compound	symmetry	case	method	remark	result	experiment
PrCoGe (praseodymium cobalt germanide)	P4/nmm	(001) facet, no spin	r2SCAN	-	surface energy 0.47 J/m²	-
200 nm-grained silver with Σ5(310) coincidence site lattice boundaries and an addition of 1% silicon	-	-	VASP (PBEsol) with Borisov's relation	-	activation energy of silver at the annealed coverage 0.576 eV; segregation energy -0.427 eV	-
aluminium monoxycarbide	R$\bar{3}$m	-	HSE06	-	volume 11.5 Å³ per atom	-
Na5BrCl4	I4/mmm	-	r2SCAN	-	theoretical band gap 5.56 eV	-
BAs doped to 10^19.43 cm⁻³ with beryllium and grown at 700 °C with the anion chemical potential a fraction 0.25 of the way from the anion-poor to the anion-rich limit	-	-	HSE (25% exact exchange, 33% in cubic BN) defect energies in mass action	an upper limit	log10 of the compensating charge per cm³ 12	-
AlN: AlN with 2 Ge added, and 2 Al and 1 N removed, in charge state +1, structure dce420	-	-	r2SCAN	-	energy from the start -1.22 eV	-
intermetallic Zr$_{2}$ReRh(111)	Fm$\bar{3}$m	-	r2SCAN+rVV10	-	surface energy 2.72 J/m²	-
AcRh$_{6}$GaGe$_{3}$ (actinium rhodium gallium germanide)	P$\bar{6}$m2	-	r2SCAN	-	net magnetic moment 0.00 μB per atom	-
Cu3CdZnIn	R3m	(10-11) surface	r2SCAN	-	adsorption energy of CH3 by the try's functional 0.64 eV	-
intermetallic TiVRe$_{2}$(110)	Fm$\bar{3}$m	-	r2SCAN+rVV10	-	work function 4.81 eV	-
Si: silicon with 3 Si removed, in charge state −2, structure 5c94c4	-	-	our DFT code (PBEsol)	-	energy from the start -1.39 eV	-
IrB	P63/mmc	(10-11) surface	PBE	-	work function 5.26 eV	-
YBi$_{2}$O$_{4}$Cl	P4/mmm	-	r2SCAN+rVV10	-	volume 16.4 Å³ per atom	volume = 16.46 Å³/atom (diffraction)
HfO2: monoclinic HfO2 with 1 Al and 1 H added, and 1 Hf and 2 O removed, structure feac23	-	-	r2SCAN	-	energy from the start -0.16 eV	-
chromium(III) oxide chloride	Pmmn	compare: mixture	PBE	-	volume in PBE 18.30 Å³ per atom; formation energy in PBE -1.600 eV per atom; largest moment on an atom in PBE 2.42 μB	formation enthalpy = -566.47 kJ/mol (298 K)
intermetallic Ta$_{5}$Ga$_{3}$	I4/mcm	-	r2SCAN	-	volume 16.6 Å³ per atom	-
BaPtGe	P213	(110) surface	r2SCAN	-	surface energy 0.84 J/m²	-
Sc$_{2}$BBr$_{2}$	R$\bar{3}$m	-	rev-vdW-DF2	-	density 4.14 g/cm³; energy above competing phases 178 meV/atom; states at Fermi level 0.37 per eV per atom	-
MgBr2	P-3m1	-	r2SCAN+rVV10	-	density 3.85 g/cm³; energy above competing phases -929 meV/atom; cohesive energy 3.30 eV/atom	density = 3.722 g/cm³, cohesive energy = 222.9 kcal/mol
Li$_{2}$CdCl$_{4}$ (lithium cadmium chloride)	R$\bar{3}$m	-	G₀W₀@r2SCAN	-	theoretical band gap by G0W0 5.74 eV	-
Rh3Au/Os(0001) at +0.7% strain, 150 °C, 10000 Pa	-	-	our DFT code (PBE)	counted from water less hydrogen	energy of adsorbed O 0.71 eV	-
PtGeAs	Pbca	-	r2SCAN+rVV10	-	formation energy -0.47 eV per atom	-
Li$_{2}$WN$_{2}$ (lithium tungsten nitride)	P6$_{3}$/mmc	-	r2SCAN	-	volume 8.7 Å³ per atom	-
Pb$_{2}$GaF$_{7}$ (lead gallium fluoride)	P$\bar{1}$	-	r2SCAN	-	density 7.21 g/cm³; cohesive energy 4.18 eV/atom	-